DFT results

Sc8RuAg2 (space group C2/m), (11-1) face by DFT-r2SCAN => electron work function 2.87 eV
Ir2SnSb (space group P-6m2) by r²SCAN+rVV10 => modulus of rigidity (G) 70 GPa, Young's modulus E 186 GPa
Cs2AgCd (space group R3m) by DFT-r2SCAN => ΔE_f -0.01 eV atom⁻¹
ScSbSe3 (space group R3m) by DD-RSH-CAM with spin-orbit coupling => calculated bandgap energy 1.04 eV
Pd21Ge8 (space group I4_1/a) by DFT-r2SCAN => incompressibility 169 GPa
Pd5InP (space group P4/mmm), (113) surface by DFT-r2SCAN => electron work function 4.64 eV
Y3Rh (space group Pnma) by DFT-r2SCAN => atomic volume 27.3 Å³/atom
KGdCuO3 (space group Immm) by r²SCAN+U => incompressibility 91 GPa
Mn2TiO6 (space group P-31m) by DFT-r2SCAN => ΔE_f -2.42 eV atom⁻¹
BeAl2Te4 (space group I-4), temperature: 300 by Boltzmann equation in PET-MAD, on a structure that the potential relaxed and DFT didn't => mean lattice thermal conductivity κ_L at 300 K (BTE, machine learning potential) 10.38 W m-1 K-1, lattice thermal conductivity along the most conductive direction at 300 K from the Boltzmann transport equation with a machine-learned potential 10.55 W m-1 K-1, lattice thermal conductivity along the least conductive direction at 300 K (BTE, machine-learned potential) 10.30 W m-1 K-1, κ_L,max/κ_L,min at 300 K (MLIP, BTE) 1.02, isotopically pure mean κ_L at 300 K (MLIP, BTE) 11.23 W m-1 K-1, average phonon broadening relative to mode frequency at 300 K from the BTE with a machine-learning force field 0.59 %
InGaTe (space group Imma) by DFT-r2SCAN => density 6.01 g/cm³, energy relative to competing phases 117 meV atom⁻¹, cohesive energy E_c 2.71 eV atom⁻¹, D(E_F) 0.18 per eV per atom
Ti2TaMo2 (space group R-3m) by DFT-r2SCAN => ΔE_f -0.14 eV atom⁻¹
AgTe2 (space group Pa-3) by r²SCAN+rVV10 (remark: without scattering by electrons; metallic, and in good metals electrons carry most of the heat; the lattice part leaves out scattering by electrons, so may be too high) => BTE-calculated LTC along the a axis at 300 K using r2SCAN 0.88 W m-1 K-1, phonon thermal conductivity along b at 300 K from r²SCAN Boltzmann transport calculations 0.88 W m-1 K-1, c-axis lattice thermal conductivity at 300 K from the Boltzmann transport equation with r2SCAN 0.88 W m-1 K-1, average LTC at 300 K excluding isotope scattering, from r2SCAN Boltzmann transport calculations 0.88 W m-1 K-1, lattice thermal conductivity along the most conductive direction at 300 K (BTE, r2SCAN) 0.88 W m-1 K-1
Ag2HgSiTe4 (space group I-42m) by r²SCAN with spin-orbit coupling => E_inv (r2SCAN, negative for inverted bands) 0.14 eV
Ba2HfO4 (space group I4/mmm) by Boltzmann equation in the hybrid HSE06 => fractional contribution of the wave-like channel to κ_ph at T = 300 K (BTE, HSE06 force constants) 7.63 %, κ_L,max/κ_L,min at 300 K (HSE06, BTE) 1.34, lowest principal lattice thermal conductivity κ_lat at T = 300 K with the HSE06 hybrid functional 3.13 W m-1 K-1, average phonon linewidth-to-frequency ratio at 300 K from the Boltzmann transport equation with HSE06 3.71 %, mean phonon thermal conductivity at 300 K from Boltzmann transport with the HSE06 hybrid functional 3.84 W m-1 K-1
BaZrTeO6 (space group P-31c) by DFT-r2SCAN => density 5.16 g/cm³, energy relative to competing phases 11 meV atom⁻¹, cohesive energy E_c 5.53 eV atom⁻¹
Ti5Tc3 (space group P4/mmm), (001) surface by DFT-r2SCAN => surface energy γ 1.61 J m⁻²
Ca2TmSbO6 (space group P21/c) by DFT-HSE06 (remark: 4f moments left out) => magnetic moment 0.00 μ_B/atom
Ag2HgGeTe3Se (space group Cm), temperature: 300 by DFT-HSE06 => τ_4ph⁻¹/τ_tot⁻¹ for heat-carrying phonons at T = 300 K (HSE06, Boltzmann equation) 33.3 %, phonon mean free path at 50% cumulative lattice thermal conductivity at 300 K (BTE, HSE06) 27.7 nm
Y5SnTe4 (space group I4/m) by DFT-r2SCAN => incompressibility 63 GPa
chalcopyrite zinc silicon phosphide by DFT-r2SCAN => atomic volume 18.9 Å³/atom
BaCaTi2O6 (space group Pmm2) by HSE06 with spin-orbit coupling where it matters, at 300 K => valence-band DOS effective mass m_d* from HSE06 2.65 m0
TmAu2 (space group I4/mmm) by DFT-r2SCAN => atomic volume 20.0 Å³/atom; vs lab value: volume 19.69 Å³/atom (diffraction)
Dy2Fe3Ni (space group R-3m), wavelength: 633, thickness: 10 by DFT-r2SCAN => b* value 4, CIE 1976 a,b chroma 5, solar absorption efficiency of a flat surface 40 %, luminous transmittance in daylight (10 nm film) 24 %, hyperbolic bandwidth 0.00 eV, reflectance difference between polarizations at 633 nm 7 points
LiSr2Ge3 (space group Fmmm) by r²SCAN+rVV10 => charge-current spin polarization P_j (majority spin positive) 0.00 %, square root of the Fermi-surface average of v_F² 2.96 10⁵ m/s, lowest plasma frequency ω_p along any direction 1.12 eV, electron mean free path–resistivity product λρ_0 88.2 10⁻¹⁶ Ω m², resistivity × electron MFP, best axis 57.7 10⁻¹⁶ Ω m², resistivity times electron mean free path along the axis where the product is largest 152.7 10⁻¹⁶ Ω m²
yttrium palladium borocarbide (YPd2B2C) (space group I4/mmm), (213) face by DFT-r2SCAN => electron work function 3.80 eV
PrZn2P2 (space group P-3m1), (10-11) face by DFT-r2SCAN => surface energy γ 0.63 J m⁻²
Ba3MnTa2O9 (space group P-3m1) by r²SCAN+U => largest atomic magnetic moment 4.25 μB, J_s 0.00 T, energy change from FM to the most stable non-FM ordering -3 meV per magnetic atom
Cu2MoO5 (space group C2/m), temperature: 300 by DFT-HSE06 => τ_4ph⁻¹/τ_tot⁻¹ for heat-carrying phonons at T = 300 K (HSE06, Boltzmann equation) 35.2 %, phonon mean free path at 50% cumulative lattice thermal conductivity at 300 K (BTE, HSE06) 6.1 nm
ZrMoAl (space group Amm2), (011) surface by DFT-r2SCAN => surface energy γ 2.18 J m⁻²
rutile SnO2 (space group P42/mnm) by DFT-r2SCAN => density 6.90 g/cm³, energy relative to competing phases -514 meV atom⁻¹, cohesive energy E_c 4.85 eV atom⁻¹; vs lab value: density 7 g/cm³ (tetragonal), cohesive energy 1381.1 kJ/mol (atomisation enthalpy at 298 K)
ZnBeO2 (space group I-42d) by the Bethe-Salpeter equation for an X-ray absorption spectrum (on r²SCAN's bands) => BSE absorption cross-section at the first O K-edge peak 1.46 Mb